Calculated properties

Within DFT-r2SCAN, IrCs2F6 [P-3m1] is found to have an E_hull of 0.0 meV per atom, a cohesive energy of 3.98 eV/atom, a crystallographic density D_x of 5.65 g/cm^3 and an energy of formation including the spin-orbit interaction of -2.474 eV/atom.

Within r²SCAN+U, RuNiLaBaO6 [I-4] is found to have a calculated change in the smallest direct energy gap per unit volumetric strain of -0.12 eV, a d(log moment)/d(log volume) of 0.13 and an incompressibility K of 161 GPa.

Within DFT-r2SCAN, Ni4Y3Ca3 [Amm2] is found to have an interband part of Im ε(ω) at a photon energy of 0.5 eV of 66, an interband part of Im ε(ω) at a photon energy of 0.75 eV of 48, an interband part of Im ε(ω) at a photon energy of 1 eV of 40, an interband part of Im ε(ω) at a photon energy of 1.25 eV of 30, an interband part of Im ε(ω) at a photon energy of 1.5 eV of 25 and an interband part of Im ε(ω) at a photon energy of 2 eV of 16.

SnPt9Mg2 [P4/mmm] was studied in DFT-r2SCAN, where its interband part of Im ε(ω) at a photon energy of 0.5 eV equals 63, its interband part of Im ε(ω) at a photon energy of 0.75 eV equals 45, its interband part of Im ε(ω) at a photon energy of 1 eV equals 30, its interband part of Im ε(ω) at a photon energy of 1.25 eV equals 26, its interband part of Im ε(ω) at a photon energy of 1.5 eV equals 31 and its interband part of Im ε(ω) at a photon energy of 2 eV equals 35.

Within r²SCAN+rVV10, C32H30Si2 [P-1] is found to have an atomic volume of 9.7 Å3/atom. In the lab, C32H30Si2 (P-1) shows a volume of 10.18 Å³/atom (145 K, diffraction).

Within r²SCAN+U, juangodoyite Na2CuC2O6 is found to have a main component V_zz of the EFG tensor at Na of 0.65 ×10²¹ V/m², a η_Q(Na) of 0.69, a Na NQCC (absolute value) of 1.63 MHz, a highest Na NQR frequency of 0.875 MHz, a main component V_zz of the EFG tensor at Cu of -8.61 ×10²¹ V/m² and a η_Q(Cu) of 0.18.

Ag2BaSiSe2S2 [C2] was studied in r²SCAN+rVV10 shifted to the HSE06 gap, where its calculated absorption onset relative to the band gap equals 1.30 eV, its direct absorption onset at α = 10 μm⁻¹ equals 3.39 eV, its direct-transition absorption coefficient α(589 nm) equals 0.13 per μm and its ideal solar cell efficiency for a 0.5 μm thick absorber with direct absorption only equals 6.1 %.

NbPdZn [Cmcm] was studied in DFT-r2SCAN, where its real permittivity ε′ at 633 nm equals -14 and its absorptive part ε_2 of the complex permittivity for 633 nm light equals 21.